ThNiSi [P63/mmc] (no spin) was studied in r2SCAN meta-GGA, where its mean atomic volume equals 19.4 Å³ per atom. Within r2SCAN+rVV10, trithallium phosphate (Tl3PO4) [Fm-3m, no. 225] is found to have a mean atomic volume of 17.9 Å³ per atom. Cl6IrRb [R-3m, no. 166] was studied in r2SCAN+rVV10, where its mean atomic volume equals 26.0 Å³ per atom. Al3Hf2Zr2 [P6/mmm, no. 191] was studied in r2SCAN meta-GGA, where its mean atomic volume equals 19.3 Å³ per atom. ordered PtBr0.5Cl1.5 [P2_1, no. 4] was studied in r2SCAN+D4, where its mean atomic volume equals 24.5 Å³ per atom. Within DFT (PBE), AsCaLi [Pnma, no. 62] is found to have a mean atomic volume of 20.7 Å³ per atom. LiSe2Sm [Fd-3m, no. 227] was studied in DFT (PBE), where its mean atomic volume equals 24.5 Å³ per atom. Within r2SCAN meta-GGA, H2Lu2SeTe [Pmc2_1, no. 26] is found to have a mean atomic volume of 17.1 Å³ per atom. In the lab, ZnWO4 (P2/c) shows a volume of 11.03 Å³/atom (diffraction). Within DFT (PBE), ZnWO4 [P6422] is found to have a mean atomic volume of 21.6 Å³ per atom. Co4ScSi2 [P4_2/mnm, no. 136] was studied in r2SCAN meta-GGA, where its mean atomic volume equals 12.6 Å³ per atom. Within r2SCAN meta-GGA, Ba6O17V2W2 [R3m, no. 160] is found to have a mean atomic volume of 15.2 Å³ per atom. Within r2SCAN meta-GGA, GeH2V3 [Ama2, no. 40] is found to have a mean atomic volume of 9.7 Å³ per atom. ZrTa8S [P4/nmm] was studied in DFT (PBE), where its mean atomic volume equals 18.5 Å³ per atom. Within DFT (PBE), GaNaSe2 [I-42d, no. 122] is found to have a mean atomic volume of 27.6 Å³ per atom. Fr2NaAcCl6 [R-3] was studied in HSE06 hybrid DFT, where its mean atomic volume equals 36.1 Å³ per atom. Experiment gives RbAuO2 (Cmcm) a volume of 20.89 Å³/atom (diffraction). Within r2SCANh, RbAuO2 [C2/c] is found to have a mean atomic volume of 22.1 Å³ per atom. Experimentally, Au3Tm (Pmmn) has a volume of 18.83 Å³/atom (diffraction). Au3Tm [Pmmn, no. 59] was studied in DFT (PBE), where its mean atomic volume equals 19.6 Å³ per atom. Within r2SCAN+D4, Nb2Se3Te6Ti4 [Cm, no. 8] is found to have a mean atomic volume of 24.1 Å³ per atom. CrN2Na [I-42d, no. 122] was studied in r2SCAN+rVV10, where its mean atomic volume equals 13.0 Å³ per atom. Experimentally, CuBr (F-43m) has a volume of 23.03 Å³/atom (diffraction). Within r2SCAN+D4, copper monobromide (CuBr) [Pa-3, no. 205] is found to have a mean atomic volume of 19.9 Å³ per atom. Experimentally, As6Sn2Sr5 (Pbam) has a volume of 28.80 Å³/atom (150 K, diffraction). As6Sn2Sr5 [Pbam, no. 55] was studied in r2SCANh, where its mean atomic volume equals 29.1 Å³ per atom. Within r2SCAN meta-GGA, CdF4Na2 [P2_1/c, no. 14] is found to have a mean atomic volume of 14.3 Å³ per atom. Within HSEsol, Ag2Na3Te10Tm5 [C2/m, no. 12] is found to have a mean atomic volume of 28.8 Å³ per atom. Within r2SCAN meta-GGA, Cu2F6K [I4_1md, no. 109] is found to have a mean atomic volume of 14.3 Å³ per atom.